orthorhombic PdNa2S2 in #71 | HSEsol | volume: 19.3 A^3/atom
trigonal SeCl4O4 in #147 | r2SCAN+D4 | volume: 20.5 A^3/atom
monoclinic CsBC2O6 in #5 | GGA-PBE | volume: 14.4 A^3/atom
tetragonal Sn2Cs7I8Br3 in #123 | r2SCAN+rVV10 | volume: 43.2 A^3/atom
YMg2Cr3S8 in R-3m | r²SCAN | volume: 20.2 A^3/atom
triclinic Tc3CsTe6 in #2 | r2SCAN+rVV10 | volume: 32.6 A^3/atom
NiHf2S4 in C2/m | r²SCAN | volume: 18.0 A^3/atom
monoclinic FeCoBa2O6 in #12 | r2SCAN+U | volume: 13.7 A^3/atom
monoclinic Zn5Cu3Ca4 in #6 | r²SCAN | volume: 19.7 A^3/atom
La5Cr3Tc3O18 in P1 | r²SCAN | volume: 12.4 A^3/atom
rhombohedral AlBiO3 in #161 | r2SCANh | volume: 11.1 A^3/atom
monoclinic BiK3Br6 in #14 | r2SCAN+rVV10 | volume: 35.2 A^3/atom
orthorhombic Cd3AsI3 in #25 | r2SCAN+rVV10 | volume: 36.4 A^3/atom
cubic MoMgLi6O6F2 in #225 | r²SCAN | volume: 8.3 A^3/atom
cubic FeSe2 in #205 | r²SCAN | volume: 16.0 A^3/atom; vs experiment: FeSe2 (Pnnm): volume = 16.61 Å³/atom (diffraction)
B2 MnV | r²SCAN | volume: 13.2 A^3/atom; vs experiment: volume = 12.19 Å³/atom (diffraction)